First-principles data

With DFT (PBEsol), we obtain for Ta2MoCo9 (R3m) (-1.6% biaxial strain in the (0001) plane) a mean atomic volume of 11.1 A^3/atom.

Calculations on CoPt2Ni2Si4 (P3m1) with RPBE yield a mean atomic volume of 14.7 A^3/atom.

With PET-OMAD-S (machine-learned potential), we obtain for hexagonal InGaO3 (P63/mmc) (-1% biaxial strain in the (0001) plane) a mean atomic volume of 11.5 A^3/atom. When unstrained InGaO3 (P63/mmc) is measured, the volume is 11.42 Å³/atom (diffraction).

With DFT (PBE), we obtain for Mg10AlBi (C2) a mean atomic volume of 22.9 A^3/atom.

With DFT (PBEsol), we obtain for HfTiO2S2 (Cmmm) (at 16 GPa) a mean atomic volume of 13.8 A^3/atom.

With DFT (PBEsol), we obtain for InGaSTe (Pmn21) (+3% uniaxial strain along [100]) a mean atomic volume of 25.2 A^3/atom.

With vdW-DF, we obtain for copper peroxide (CuO2) (Cmcm) a mean atomic volume of 10.1 A^3/atom. In experiments on CuO2 (Fmmm), the volume is 18.93 Å³/atom (diffraction).

With PET-OMAD-S (machine-learned potential), we obtain for HfO2 (P42/nmc) (-2% uniaxial strain along [001]) a mean atomic volume of 10.7 A^3/atom. Experimentally, unstrained HfO2 (P21/c) has a volume of 11.53 Å³/atom (diffraction).

With PET-OMat-S (machine-learned potential), we obtain for Cr3P (I-42m) a mean atomic volume of 11.5 A^3/atom.

With DFT (PBE), we obtain for InAl3N4 (P3m1) a mean atomic volume of 11.9 A^3/atom.

Calculations on CdSnO2 (Cmc21) with rVV10 yield a mean atomic volume of 15.9 A^3/atom.

With PBE+D4, we obtain for In3AlGa2N6 (P31m) a mean atomic volume of 13.4 A^3/atom.

With DFT (PBEsol), we obtain for zinc indate (ZnIn2O4) (Pnma) (-2.4% strain applied along the [100] axis) a mean atomic volume of 12.8 A^3/atom.

Calculations on CsLaCl4 (R-3m) (under 4.5 GPa pressure) with WC yield a mean atomic volume of 28.7 A^3/atom.

With PBE+D3(BJ), we obtain for In3Ga5TeSe7 (Cm) a mean atomic volume of 27.0 A^3/atom.

Calculations on beta-tin nitride (P63/m) (-1% strain applied along the [0001] axis) with DFT (PBEsol) yield a mean atomic volume of 16.5 A^3/atom.